{"formula": "rhombohedral Fe3CoNi3", "sg": "No. 160", "xc": "r²SCAN", "E_form [eV atom⁻¹]": 0.0}
{"formula": "orthorhombic Mg2CoRhSi", "sg": "No. 26", "xc": "HSE06", "remark": "doubtful: it includes the strain energy of another functional's geometry", "E_form [eV atom⁻¹]": -0.4}
{"formula": "monoclinic Ni3Co2Pt", "sg": "No. 6", "xc": "PBEsol", "E_form [eV atom⁻¹]": 0.0}
{"formula": "Co4Cu3PtNi6", "sg": "P1", "xc": "PBEsol", "E_form [eV atom⁻¹]": 0.0}
{"formula": "trigonal Ba3FeRuZnO9", "sg": "No. 156", "xc": "PBEsol", "remark": "not the ground state", "E_form [eV atom⁻¹]": -1.9}
{"formula": "orthorhombic ZrSnSe4", "sg": "No. 44", "xc": "vdW-DF2", "E_form [eV atom⁻¹]": -0.8}
{"formula": "1T-HfSe2", "case": "sheet, 1L", "xc": "rev-vdW-DF2", "E_form [eV atom⁻¹]": -1.3}
{"formula": "trigonal RbLiSnF6", "sg": "No. 149", "xc": "HSE06", "E_form [eV atom⁻¹]": -2.9}
{"formula": "TiMnSe4", "sg": "C2/m", "xc": "vdW-DF2", "remark": "doubtful: it includes the strain energy of another functional's geometry", "E_form [eV atom⁻¹]": -0.7}
{"formula": "orthorhombic TiRu3P2", "sg": "No. 26", "xc": "r²SCAN", "E_form [eV atom⁻¹]": -0.8}
{"formula": "monoclinic V3PtN", "sg": "No. 12", "xc": "PET-OMAD-S (machine-learned potential)", "E_form [eV atom⁻¹]": -0.9}
{"formula": "monoclinic BaIrCu", "sg": "No. 12", "xc": "PBEsol", "E_form [eV atom⁻¹]": 0.0}
{"formula": "AgBC4P3N", "sg": "R3m", "xc": "r²SCAN", "E_form [eV atom⁻¹]": 0.7}
{"formula": "monoclinic InSiTe3", "sg": "No. 12", "xc": "LDA", "remark": "doubtful: it includes the strain energy of another functional's geometry", "E_form [eV atom⁻¹]": -0.2}
{"formula": "tetragonal MoRh3Zn2", "sg": "No. 123", "xc": "BEEF-vdW", "remark": "doubtful: it includes the strain energy of another functional's geometry", "E_form [eV atom⁻¹]": -0.3}
{"formula": "monoclinic La3Au2As4", "sg": "No. 12", "xc": "HSE06", "remark": "doubtful: it includes the strain energy of another functional's geometry", "E_form [eV atom⁻¹]": -1.2}
{"formula": "L12 TaRh3", "sg": "No. 221", "xc": "r²SCAN+D3(BJ)", "E_form [eV atom⁻¹]": -0.7}
{"formula": "CaCu3O4", "sg": "Cmmm", "xc": "r²SCAN+rVV10", "E_form [eV atom⁻¹]": -1.4}
{"formula": "CaGeO3 perovskite", "sg": "Pnma", "xc": "vdW-DF", "remark": "doubtful: it includes the strain energy of another functional's geometry", "E_form [eV atom⁻¹]": -2.2, "expt.": "CaGeO3 (P-1): formation enthalpy = -1280 kJ/mol (298 K, thermochemical tables)"}
{"formula": "rhombohedral Pb2CdSnSe4", "sg": "No. 160", "xc": "r²SCAN", "E_form [eV atom⁻¹]": -0.6}
{"formula": "tetragonal VMoO5", "sg": "No. 85", "xc": "WC", "remark": "doubtful: it includes the strain energy of another functional's geometry", "E_form [eV atom⁻¹]": -2.1}
{"formula": "B19′ TiPd", "xc": "r²SCAN", "E_form [eV atom⁻¹]": -0.6}
{"formula": "orthorhombic In2PAs", "sg": "No. 29", "xc": "r²SCAN", "E_form [eV atom⁻¹]": -0.3}
{"formula": "trigonal Co7Ge3Si", "sg": "No. 156", "xc": "PET-OMat-S (machine-learned potential)", "E_form [eV atom⁻¹]": -0.2}